L12 titanium trialuminide
functional: r2SCAN, harmonic
lowest optical phonon at Γ (negative if imaginary) by r2SCAN: 272 cm⁻¹
highest phonon at Γ without the LO shift by r2SCAN: 360 cm⁻¹
lowest phonon among the waves that double the cell (negative if imaginary) by r2SCAN: 184 cm⁻¹
most imaginary phonon (negative, or 0 if there is none) by r2SCAN: 0 cm⁻¹
top of the phonon spectrum by r2SCAN: 367 cm⁻¹
mean phonon frequency by r2SCAN: 260 cm⁻¹

Hf$_4$N$_5$ [No. 12]
functional: r2SCAN
bulk modulus: 218 GPa

Zr$_7$Se$_8$S$_6$ [No. 147]
functional: r2SCAN+rVV10
remark: with most of the surface rearranged
share of the equilibrium shape on its main form of face: 72 %
elongation of the equilibrium shape: 1

La17ScZn17GeSi18 [Pmm2]
functional: LDA
volume: 20.9 Å³/atom

stannite CZGeSe
functional: HSE06
calculated least direct gap: 0.88 eV
calculated band gap with spin-orbit coupling: 0.80 eV
density: 5.45 g/cm³
energy above competing phases: 7 meV/atom
measured: density = 5.5 g/cm³ (tetragonal stannite, observed); Cu2ZnGeSe4 (tetragonal): band gap = 1.63 eV; Cu2ZnGeSe4 (I-4): band gap = 1.38 eV (powder, diffuse reflectance)

Sr$_{10}$GaGe$_5$ [No. 97]
functional: r2SCAN
shear modulus: 18 GPa
Young's modulus: 44 GPa

Ti$_6$V$_2$C$_3$N$_4$ [No. 139]
functional: r2SCAN
density: 5.23 g/cm³
energy above competing phases: 76 meV/atom
cohesive energy: 6.65 eV/atom
states at Fermi level: 0.37 per eV per atom

AgAl2O4 [P21/m]
functional: PBEsol
density: 4.97 g/cm³
energy above competing phases: 89 meV/atom

Rb2MgAlGe2 [Pccm]
functional: r2SCAN
density: 3.49 g/cm³
energy above competing phases: 27 meV/atom
cohesive energy: 2.65 eV/atom
states at Fermi level: 0.48 per eV per atom

Li$_3$PaS$_4$ [No. 13]
functional: r2SCAN
volume: 19.4 Å³/atom

strontium nickelate (SrNiO$_3$) [No. 165]
functional: r2SCAN+U, with faces that a learned potential relaxed and DFT didn't
formation energy of a 5 nm particle, from slabs that a learned potential relaxed and DFT didn't: -1.753 eV per atom

CaRu$_2$B$_2$(110) [No. 70]
functional: r2SCAN
surface energy: 1.77 J/m2

CuPt$_7$Sn$_8$Te$_8$ [No. 1]
functional: r2SCAN+rVV10
bulk modulus: 103 GPa

Zr$_5$Pd$_5$Cu$_2$Au$_8$(010) [No. 13]
functional: r2SCAN
remark: on (010), next to Au and Zr
barrier to splitting adsorbed H2 in r2SCAN: 0.36 eV
barrier to splitting gaseous H2 in r2SCAN: 0 eV
energy of H2's fragments side by side in r2SCAN: -0.15 eV
transition-state energy for splitting H2 in r2SCAN: 0.00 eV

Sn$_2$Nb$_2$O$_7$ [No. 12]
functional: r2SCAN
formation energy: -2.27 eV/atom

silicon dicarbide (SiC$_2$) [No. 92]
functional: HSE06
magnetic moment: 0.00 μB/atom